First-principles data

Task: estimate the PBE result for monoclinic ReMoO5 (Cc, No. 9) ((100) biaxial strain, ε = +1%).
Answer: unit-cell parameter a 12.69 angstrom, b lattice parameter 4.916 angstrom, unit cell dimension c 5.512 angstrom, theoretical density 7.138 g cm⁻³, mean nearest-neighbour distance 1.899 angstrom and smallest first-neighbour distance of rhenium 1.861 angstrom

Q: What does PBEsol give for tetragonal MgZn2Te3 (P-4m2, No. 115)?
A: The unit-cell parameter a is 4.362 angstrom, the unit cell dimension c is 18.71 angstrom, the theoretical density is 5.017 g cm⁻³, the mean nearest-neighbour distance is 2.671 angstrom, the smallest first-neighbour distance of magnesium is 2.764 angstrom and the longest Mg–neighbour distance in the first coordination sphere is 2.768 angstrom.

Q: What does PBE give for monoclinic Nb3Cr2N5 (C2/m, No. 12) ((100) biaxial strain, ε = +1.2%)?
A: The unit-cell parameter a is 9.651 angstrom, the b lattice parameter is 4.363 angstrom, the unit cell dimension c is 6.898 angstrom, the theoretical density is 7.338 g cm⁻³, the mean nearest-neighbour distance is 2.109 angstrom and the smallest first-neighbour distance of nitrogen is 2.055 angstrom.

Measurements on NaMgF3 (Pnma) find a = 5.486, b = 7.66, c = 5.354 Å (250 K, diffraction, on the paper's own axes). Measurements on unstrained NaMgF3 (neighborite, perovskite type, Pcmn, Pnma) find a density of 3.058 g/cm³ (X-ray density).
Task: estimate the r2SCAN result for perovskite NaMgF3 (Pnma, No. 62) ((001) biaxial strain, ε = +2.25%).
Answer: unit-cell parameter a 5.602 angstrom, b lattice parameter 7.792 angstrom, unit cell dimension c 5.233 angstrom, theoretical density 3.032 g cm⁻³, mean nearest-neighbour distance 2.050 angstrom and smallest first-neighbour distance of magnesium 1.984 angstrom

Q: What does LDA give for rhombohedral MoCu5 (R-3c, No. 167) ((0001) biaxial strain, ε = +1.5%)?
A: The unit-cell parameter a is 4.479 angstrom, the unit cell dimension c is 24.90 angstrom, the theoretical density is 9.529 g cm⁻³, the mean nearest-neighbour distance is 2.528 angstrom, the smallest first-neighbour distance of copper is 2.510 angstrom and the longest Cu–neighbour distance in the first coordination sphere is 2.624 angstrom.

Task: estimate the PBE result for Mn3SnC (R-3m).
Answer: unit-cell parameter a 5.442 angstrom, unit cell dimension c 7.073 angstrom, theoretical density 8.115 g cm⁻³ and mean nearest-neighbour distance 2.116 angstrom

Q: What does PBE+D3(BJ) give for In2SeS (P-3m1)?
A: The unit-cell parameter a is 3.945 angstrom, the unit cell dimension c is 16.39 angstrom, the theoretical density is 5.120 g cm⁻³, the mean nearest-neighbour distance is 2.592 angstrom, the smallest first-neighbour distance of sulfur is 2.546 angstrom and the longest S–neighbour distance in the first coordination sphere is 2.546 angstrom.

Q: What does PBEsol give for rhombohedral ordered In0.5Al1.5O3 (R32, No. 155)?
A: The unit-cell parameter a is 4.959 angstrom, the unit cell dimension c is 26.79 angstrom, the theoretical density is 5.094 g cm⁻³, the mean nearest-neighbour distance is 1.894 angstrom, the smallest first-neighbour distance of indium is 2.079 angstrom and the longest In–neighbour distance in the first coordination sphere is 2.238 angstrom.